Q: What does r2SCAN meta-GGA give for RbLiO (P4/nmm, #129)?
A: The m_e* is 0.43 m_e.

Task: estimate the DFT-LDA result for BaIr2P2 (I4/mmm, #139) (compare: structure).
Answer: LDA equilibrium volume 19.03 Å³/atom and LDA formation energy -0.920 eV atom⁻¹
Measurements on it find a volume of 19.58 Å³/atom (diffraction).

Task: estimate the r2SCAN meta-GGA result for Cs2SnBiAs (Pbam).
Answer: calculated band gap 0.83 eV

Q: What does r2SCAN meta-GGA give for LaIn2 (P6/mmm, #191)?
A: The density ρ is 7.21 g/cm3, the formation energy ΔE_cp relative to the most competing phases is 16 meV/atom, the crystal binding energy relative to isolated atoms is 3.56 eV atom⁻¹ and the electronic density of states at the Fermi level N(E_F) is 0.54 per eV per atom.

Q: What does Boltzmann equation in PET-MAD, on a structure that the potential relaxed and DFT didn't give for TlLaW2O8 (I-4) (temperature: 300)?
A: The proportion of lattice thermal conductivity due to interband phonon tunnelling at 300 K (Boltzmann transport, machine-learned interatomic potential) is 16 %, the τ_4ph⁻¹/τ_tot⁻¹ for heat-carrying phonons at T = 300 K (machine-learned potential, Boltzmann equation) is 10 % and the cutoff MFP giving half of the total lattice thermal conductivity at 300 K by the BTE with a machine-learned force field is 13.0 nm.

Task: estimate the r2SCAN meta-GGA result for Mg2PtO4 (Imma, #74) (temperature: 300, grain: 20).
Answer: r2SCAN Boltzmann-transport lattice thermal conductivity κ_l along the best-conducting direction at 300 K 68.49 W/(m K), κ_L (avg., isotopically pure, 300 K, r2SCAN-BTE) 44.65 W/(m K), four-phonon scattering rate of heat-carrying phonons normalized to their total rate at 300 K (Boltzmann equation, r2SCAN functional) 3 % and thermal-conductivity-weighted median phonon mean free path at 300 K from r2SCAN BTE calculations 148.8 nm

Task: estimate the PBEsol, from the optical spectrum result for Li2Hg3PbBi4 (P4/mmm) (wavelength: 633, thickness: 10).
Answer: ħω_p (Drude) 7.58 eV

Task: estimate the r2SCAN meta-GGA result for palladium monogermanide (Pm-3m, #221).
Answer: density ρ 9.59 g/cm3, formation energy ΔE_cp relative to the most competing phases 266 meV/atom, crystal binding energy relative to isolated atoms 4.14 eV atom⁻¹ and electronic density of states at the Fermi level N(E_F) 0.43 per eV per atom

Q: What does r2SCAN meta-GGA give for Li2ZnSe2 (R3m, #160)?
A: The formation energy per atom is -1.18 eV atom⁻¹.

Task: estimate the r2SCAN meta-GGA result for YGaTe2 (R-3m).
Answer: magnetic moment per atom 0.00 μB/atom

Task: estimate the r2SCAN meta-GGA result for ThSbSe (P4/nmm, #129).
Answer: magnetic moment per atom 0.00 μB/atom

Task: estimate the r2SCAN, for the best-conducting or the mean polarisation result for Na3CaNiGe (P4/nmm).
Answer: lowest plasmon energy (best-conducting or mean polarization) 4.83 eV

Task: estimate the Boltzmann equation in PET-MAD, on a structure that the potential relaxed and DFT didn't result for Cs2PbTe5 (I4/mcm, #140) (temperature: 300).
Answer: average phonon thermal conductivity at 300 K from Boltzmann transport with an ML potential 0.34 W/(m K), largest principal value of the lattice thermal conductivity tensor at 300 K (machine learning interatomic potential, phonon BTE) 0.42 W/(m K), Boltzmann-transport lattice thermal conductivity κ_l along the poorest-conducting direction at 300 K from a machine-learned force field 0.30 W/(m K), ratio of κ_L along the most conductive direction to that along the least conductive at 300 K (Boltzmann transport, ML interatomic potential) 1.38, isotopically pure mean κ_L at 300 K (MLIP, BTE) 0.34 W/(m K) and mode-averaged relative phonon linewidth ⟨Γ/ω⟩ (MLFF + BTE, 300 K) 5.6 %

Task: estimate the DFT (PBEsol) result for BaPdAl (P4/nmm, #129) (wavelength: 633, thickness: 10).
Answer: metric chroma (C*) 9, solar absorptance of a flat surface 34 %, T_vis (daylight, 10 nm thick film) 36 %, width of the hyperbolic energy window 0.00 eV and reflectivity difference ΔR between polarisations at λ = 633 nm 5 points

Task: estimate the HSE06 hybrid DFT result for cesium tetrachloromercurate (P21/c, #14).
Answer: calculated band gap 4.35 eV

Q: What does r2SCAN+rVV10 give for Rb2Cr3Se4 (Cm, #8) (remark: the magnetic order is undecided)?
A: The maximum local magnetic moment is 3.32 μB, the saturation magnetic polarisation J_s is 0.00 T and the ferromagnetic stabilization energy relative to the lowest competing magnetic order is -149 meV per magnetic atom.

Task: estimate the r2SCAN meta-GGA result for lanthanum niobate (P21/c, #14) (temperature: 300).
Answer: r2SCAN Boltzmann-transport lattice thermal conductivity κ_l along the best-conducting direction at 300 K 3.61 W/(m K), κ_L (avg., isotopically pure, 300 K, r2SCAN-BTE) 2.97 W/(m K), four-phonon scattering rate of heat-carrying phonons normalized to their total rate at 300 K (Boltzmann equation, r2SCAN functional) 5 % and thermal-conductivity-weighted median phonon mean free path at 300 K from r2SCAN BTE calculations 16.0 nm

Task: estimate the r2SCAN+rVV10 result for RbCd2Sb2 (P-3m1, #164).
Answer: formation energy per atom -0.28 eV atom⁻¹

Task: estimate the DFT (PBEsol) result for the (310) surface of TaRu3C (Pm-3m, #221).
Answer: γ_surf 2.38 J m⁻²

Q: What does PBEsol, from the Fermi surface give for La4Pt3 (I-43d, #220)?
A: The average unscreened plasma frequency is 2.00 eV.

Task: estimate the r2SCAN+rVV10 result for Rb3Tl5 (C2/c, #15).
Answer: degree of current spin polarization (negative when minority-spin dominated) 0.0 %, Fermi velocity (RMS average) 4.12 10⁵ m/s, smallest principal value of the plasma frequency tensor 0.93 eV, resistivity–mean free path product 67.9 10⁻¹⁶ Ω m², (ρλ)_min (best transport axis) 31.6 10⁻¹⁶ Ω m² and (ρλ)_max (worst axis) 189.6 10⁻¹⁶ Ω m²

Q: What does r2SCAN meta-GGA give for LaPa3O9 (P3m1, #156)?
A: The density ρ is 8.95 g/cm3, the formation energy ΔE_cp relative to the most competing phases is 21 meV/atom and the crystal binding energy relative to isolated atoms is 7.63 eV atom⁻¹.

Task: estimate the r2SCAN, of the electrons alone, at long wavelengths result for Cd(HCO2)2 (Pnnm, #58).
Answer: refractive index 1.630 and n_max − n_min 0.266

Task: estimate the r2SCAN meta-GGA result for gallium phosphate (P21/c, #14) (remark: without LO-TO splitting).
Answer: highest-frequency Γ mode without LO–TO splitting 1249 1/cm

Task: estimate the Boltzmann equation in PET-MAD, on a structure that the potential relaxed and DFT didn't result for calcium metaborate (C2/c, #15) (temperature: 300).
Answer: average phonon thermal conductivity at 300 K from Boltzmann transport with an ML potential 5.00 W/(m K), largest principal value of the lattice thermal conductivity tensor at 300 K (machine learning interatomic potential, phonon BTE) 9.12 W/(m K), Boltzmann-transport lattice thermal conductivity κ_l along the poorest-conducting direction at 300 K from a machine-learned force field 2.25 W/(m K), ratio of κ_L along the most conductive direction to that along the least conductive at 300 K (Boltzmann transport, ML interatomic potential) 4.06, isotopically pure mean κ_L at 300 K (MLIP, BTE) 5.21 W/(m K) and mode-averaged relative phonon linewidth ⟨Γ/ω⟩ (MLFF + BTE, 300 K) 3.9 %

Task: estimate the r2SCAN meta-GGA result for sodium monophosphide (P212121, #19).
Answer: maximum eigenvalue of the hole effective-mass tensor 1.69 m_e, energy separation between the highest and second-highest valence bands at the VBM k-point 0.62 eV, minimum CB to CB+1 separation ΔE_min around the CBM 0.36 eV, minimum VB1–VB2 splitting over states near the VBM 0.38 eV and averaged effective mass of the heavier carrier type (electron or hole) 0.87 m_e

Task: estimate the r2SCAN+rVV10 result for Na2HgSiS4 (I-4).
Answer: modulus of rigidity (G) 7.6 GPa and Young's modulus 21.3 GPa

Q: What does r2SCAN meta-GGA give for yttrium sulfide (R-3c, #167)?
A: The thermal pressure coefficient at 300 K (r2SCAN) is 1.45 MPa/K.

Q: What does r2SCAN+rVV10 give for ordered Cs0.5K0.5Sn (C2/c, #15)?
A: The volume is 43.4 Å³/atom.

Task: estimate the r2SCAN meta-GGA result for tetragonal double perovskite Ba2TbTaO6.
Answer: density ρ 7.76 g/cm3 and formation energy ΔE_cp relative to the most competing phases -79 meV/atom

Task: estimate the anisotropic Eliashberg theory in PBEsol result for LaCoSi3 (I4mm).
Answer: critical temperature within the anisotropic Migdal–Eliashberg formalism 0.3 K

Task: estimate the r2SCAN, of the electrons alone, at long wavelengths result for Sr3GeNb2O10 (Cmcm, #63).
Answer: refractive index 2.127 and n_max − n_min 0.098